Simulation summary

1. Lu4O [#221]: DFT-HSE06 (remark: without LO-TO splitting) highest Γ-point phonon frequency 219 cm⁻¹
2. YWN3 [R3c], at 10 GPa: DFT-r2SCAN (remark: without LO-TO splitting) highest Γ-point phonon frequency 1033 cm⁻¹
3. coesite (silica), +1% biaxial strain in the (010) plane: DFT-r2SCAN (remark: without LO-TO splitting) highest Γ-point phonon frequency 1217 cm⁻¹ [experiment: unstrained SiO2 (P42/mnm): highest zone-centre phonon 966.2 cm⁻¹ (Raman)]
4. wurtzite cadmium selenide, -2% biaxial strain in the (10-10) plane: Stillinger-Weber (force field) (remark: without LO-TO splitting) highest Γ-point phonon frequency 266 cm⁻¹
5. Mg2LuAs2 [P-3m1]: DFT-PBEsol (remark: without LO-TO splitting) highest Γ-point phonon frequency 285 cm⁻¹
6. CdHg5Te6 [#156], +0.8% uniaxial strain along [0001]: CHGNet 0.3.0 (machine-learned potential) (remark: without LO-TO splitting) highest Γ-point phonon frequency 116 cm⁻¹
7. Sr2MgAlIn2 [Cm]: PET-OMAD-S (machine-learned potential) (remark: without LO-TO splitting) highest Γ-point phonon frequency 235 cm⁻¹
8. Ga2Al2N3As [#156], at 10 GPa: DFT-HSE06 (remark: without LO-TO splitting) highest Γ-point phonon frequency 755 cm⁻¹
9. CsVBr6 [C2/m]: DFT-HSE06 (remark: without LO-TO splitting) highest Γ-point phonon frequency 251 cm⁻¹
10. K4H2ClBr [#10], at 8 GPa: r2SCAN+D3(BJ) (remark: without LO-TO splitting) highest Γ-point phonon frequency 938 cm⁻¹
11. Lu2CrO6 [#121], on the lattice of Lu2MoO6: PET-MAD-S 1.6 (machine-learned potential) (remark: without LO-TO splitting) highest Γ-point phonon frequency 917 cm⁻¹
12. SrCdSi [#194], on the lattice of SrAgSi: DFT-r2SCAN (remark: without LO-TO splitting) highest Γ-point phonon frequency 323 cm⁻¹
13. ZrSc2Pt3Pd3In3 [#44], +2% biaxial strain in the (100) plane: DFT-PBEsol (remark: without LO-TO splitting) highest Γ-point phonon frequency 214 cm⁻¹
14. BeCd2Zn2Te5 [R3m]: DFT-PBEsol (remark: without LO-TO splitting) highest Γ-point phonon frequency 468 cm⁻¹
15. In2SnSTe2 [#156]: HISS (remark: without LO-TO splitting) highest Γ-point phonon frequency 192 cm⁻¹
16. HfTaNbIr [#216]: DFT-HSE06 (remark: without LO-TO splitting) highest Γ-point phonon frequency 207 cm⁻¹
17. Hg2SeTe [#160], +1.5% biaxial strain in the (11-20) plane: DFT-r2SCAN (remark: without LO-TO splitting) highest Γ-point phonon frequency 163 cm⁻¹
18. SrNiF6 [#166]: DFT-PBEsol (remark: without LO-TO splitting) highest Γ-point phonon frequency 620 cm⁻¹
19. Nb10CoRh [#12], +3% biaxial strain in the (100) plane, other dimensions held: DFT-r2SCAN (remark: without LO-TO splitting) highest Γ-point phonon frequency 226 cm⁻¹
20. Ta3TiV2C6 [#99]: DFT-PBEsol (remark: without LO-TO splitting) highest Γ-point phonon frequency 733 cm⁻¹
21. ScZrRuFe [#216], -2.25% biaxial strain in the (001) plane, other dimensions held: DFT-r2SCAN (remark: without LO-TO splitting) highest Γ-point phonon frequency 286 cm⁻¹
22. MoBr3 (molybdenum tribromide) [#167]: PBE0 (remark: not the ground state; without LO-TO splitting) highest Γ-point phonon frequency 220 cm⁻¹
23. Rb2MgGeTe4 [#121], +1.6% biaxial strain in the (100) plane, other dimensions held: DFT-r2SCAN (remark: without LO-TO splitting) highest Γ-point phonon frequency 257 cm⁻¹
24. MgCrO4 [Cmcm]: PET-OMAD-S (machine-learned potential) (remark: without LO-TO splitting) highest Γ-point phonon frequency 993 cm⁻¹
25. W2Nb5 [#166], on the lattice of Ta2Nb5: MACE-MPA-0 (machine-learned potential) (remark: without LO-TO splitting) highest Γ-point phonon frequency 229 cm⁻¹
26. YMnCo4 [#216]: DFT-PBEsol (remark: without LO-TO splitting) highest Γ-point phonon frequency 330 cm⁻¹
27. Ba4Pd4Te3Se [Imm2]: DFT-r2SCAN (remark: without LO-TO splitting) highest Γ-point phonon frequency 160 cm⁻¹
28. NiAs-type aluminum phosphide [#194], at 4 GPa: MACE-MPA-0 (machine-learned potential) (remark: without LO-TO splitting) highest Γ-point phonon frequency 311 cm⁻¹
29. Sr2Mg2PdPtSi4 [#21], +1.5% biaxial strain in the (100) plane: PET-OMat-S (machine-learned potential) (remark: without LO-TO splitting) highest Γ-point phonon frequency 362 cm⁻¹
30. Sc2SiGeSe6 [#146]: rVV10 (remark: without LO-TO splitting) highest Γ-point phonon frequency 428 cm⁻¹
31. MgSc2GeN4 [I-42m]: DFT-r2SCAN (remark: without LO-TO splitting) highest Γ-point phonon frequency 699 cm⁻¹
32. Rb2AsCl5 [#107]: DFT (LDA) (remark: without LO-TO splitting) highest Γ-point phonon frequency 378 cm⁻¹